crystal; symmetry; system; functional; remark; static dielectric constant; lab value
GeO₂; I4₁/amd; -; DFT-PBEsol; -; 12; GeO2 (P42/mnm): static permittivity 14.5 (single crystal, in the basal plane, infrared reflectance)
Ga₂LuAlO₆; R3; -; DFT-PBE; -; 16; -
SnSiO4; Cmmm; +2.25% shear strain between [001] and [010]; DFT (r2SCAN); -; 13; -
ordered PbHf₀.₅Ti₀.₅O₃; Pmm2; (001) biaxial strain, ε = -1.6%; DFT-PBE; -; 88; -
wurtzite AlSb; P63mc; -; DFT-PBE; doubtful; 13; AlSb (F-43m): static permittivity 11 (300 K)
Al₃PAsSb; P3m1; -; DFT-PBEsol; doubtful; 12; -
MgTe; P6₃mc; +2% axial strain in the [11-20] direction; DFT-PBEsol; -; 8; unstrained MgTe (β, wurtzite, P63mc): static permittivity 6.1
hexagonal ZnS; -; from an initial WZ structure; DFT (r2SCAN); -; 8; ZnS (F-43m): static permittivity 8.9 (300 K, oscillator fit to infrared reflectivity)
fluorite CdF₂; -; -; PBEsol+D3(BJ); -; 8; static permittivity 8 (cubic fluorite, radio-frequency impedance)
ordered WS₁.₅Se₀.₅; P3m1; at p = 1.5 GPa; PBE+D3(BJ); -; 13; -
HCdOF; P63mc; -; DFT-PBE; -; 7; -
KCl; Fm-3m; fixed RbCl cell; r²SCAN+D4; -; 7; unstrained KCl (NaCl type, Fm-3m): static permittivity 4.84
WZ AlAs; -; (0001) biaxial strain, ε = -1.5%; DFT (LDA); -; 11; unstrained AlAs (F-43m): static permittivity 10.06 (300 K)
HfO₂; Pca2₁; -2% axial strain in the [100] direction; DFT-PBEsol; -; 21; HfO2 (orthorhombic ferroelectric, Pca21): static permittivity 30 (approximate value, polycrystalline film)
rock-salt NaCl; Fm-3m; +1.5% uniaxial strain along [111]; DFT-PBEsol; -; 6; unstrained NaCl (halite, Fm-3m): static permittivity 5.9 (100 Hz to 10 MHz)
TiO₂; P6₂22; -; DFT-PBEsol; -; 8; TiO2 (rutile, P42/mnm): static permittivity 173 (single crystal, along the principal crystal axis)
h-ScN; -; -; DFT (r2SCAN); -; 26; ScN (Fm-3m): static permittivity 29.5 (film, spectroscopic ellipsometry)
zinc-blende BP; -; (111) biaxial strain, ε∥ = -4.5%, ε⊥ = 0; DFT-PBEsol; -; 10; unstrained BP (zincblende, F-43m): static permittivity 11 (300 K)
Sn₃PtS₇Se; R3m; -; DFT-PBEsol; doubtful; 14; -
AlN; F-43m; -; PBE+D3; -; 8; AlN (F-43m): static permittivity 8.07 (film, from the ellipsometric dielectric function)
AlBAs₂; P-4m2; -; DFT-PBEsol; doubtful; 13; -
delafossite InAgO2; R-3m; -; DFT-PBEsol; doubtful; 9; -
Na₃VO₄; I-42m; (001) biaxial strain, ε = +2.4%; DFT-PBE; -; 6; -
In2AlP2As; Cm; -; DFT-PBEsol; doubtful; 14; -
tetragonal PbTiO3; P4mm; -; DFT-PBEsol; -; 78; static permittivity 200 (perovskite, approximate value)
HfZrO4; P-4m2; -; DFT-PBEsol; -; 55; Hf0.5Zr0.5O2 (alloy, mixed orthorhombic/tetragonal): static permittivity 61 (298 K, 10 nm ALD film, oxygen-deficient (0.1 s ozone dose), 1 kHz, zero bias, small-signal capacitance)
MgS₂; P6₃/mmc; -; DFT-PBE; doubtful; 9; -
WSSe; P-3m1; +1.5% uniaxial strain along [11-20], other dimensions held; PBE+D3(BJ); -; 13; -
ordered Mg₀.₅Zn₀.₅O; P4/mmm; -; DFT (LDA); -; 15; -
β-Si₃N₄; P6₃/m; -; r²SCAN+D4; -; 8; static permittivity 7.9 (ceramic, hot-pressed, at 10 GHz)
PbSi7C8; Pm; -; DFT-PBEsol; doubtful; 12; -
ZrGeO₄; Cmmm; at p = 6 GPa; DFT-PBEsol; -; 23; -